Calculated properties

Pt2Li (space group Fd-3m) / PBEsol (remark: doubtful) / D(E) averaged from about 0.2 eV below to about 0.2 eV above E_F: 0.384 states/eV per atom
zinc-blende ZnO, +2% uniaxial strain parallel to [001] / Tersoff (force field) / strain energy: 1.807 meV per atom / uniaxial tensile stress (negative in compression): 2.641 GPa
ordered Zn0.75Cd0.25Te (space group P-43m) / PET-OMAD-S (machine-learned potential) / polycrystalline shear modulus in the Voigt-Reuss-Hill approximation: 21.72 GPa / modulus of elasticity (Hill average): 56.52 GPa / maximum phonon frequency at Γ (simulation cell): 179.4 cm⁻¹ / enthalpy of mixing ΔH_mix from the F-43m end members CdTe and ZnTe: 9.249 meV per atom / Poisson's ratio from the Hill-averaged bulk and shear moduli: 0.301 / longitudinal sound speed in the polycrystalline material: 3.640 km/s
Pb (space group I41/amd) / PET-OMAD-S (machine-learned potential) / volume per atom: 31.4 Å³ per atom; vs experimental value: Pb (Fm-3m): volume = 30.32 Å³/atom (diffraction)